Computed values

[HSE06] ordered WSe1.2Te0.8 in P-3m1, same cell size and shape as Pt5Se6Te4: computed E_gap = 0.0 eV
[LDA] CoNiAs in P-62m (remark: doubtful: it includes the strain energy of another functional's geometry): ΔEf = -0.2 eV atom⁻¹
[PET-MAD-S 1.6 (machine-learned potential)] Ge5SiC4 in R3m (remark: doubtful: it includes the strain energy of another functional's geometry): ΔEf = 0.6 eV atom⁻¹
[PBEsol+SOC] Sc2MnCdC in P4/mmm: mean density of states in a window of roughly ±0.4 eV centred on EF = 0.640 states/eV per atom, largest local magnetic moment (spin contribution) = 2.586 Bohr magnetons, largest magnitude of the atomic orbital moment μL = 0.022 Bohr magnetons
[PBEsol+U+SOC] Sr2Cr2O5 in Pmmm, spins ferromagnetic (remark: doubtful): mean density of states in a window of roughly ±0.2 eV centred on EF = 0.325 states/eV per atom, largest local magnetic moment (spin contribution) = 3.014 Bohr magnetons
[LDA] CS2 in P42/mnm, (001) in-plane biaxial strain of +2.25% (remark: without LO-TO splitting): highest-frequency Γ mode without LO–TO splitting = 1534 cm⁻¹; vs experimental value: unstrained CS2 (Cmce): highest zone-centre phonon = 1530 cm⁻¹ (ATR infrared)
[r2SCAN] LaMnAl6 in P4/mmm, spins alternating (110) planes: D_calc = 3.759 g/cm3, mean nearest-neighbour distance = 2.643 angstrom
[PBEsol+DMFT] La2FeIr4Sn3 in P-4m2: long-time d-shell moment in the paramagnet (maximum over sites) = 2.494 Bohr magnetons, instantaneous d-shell moment (maximum over sites) = 2.734 Bohr magnetons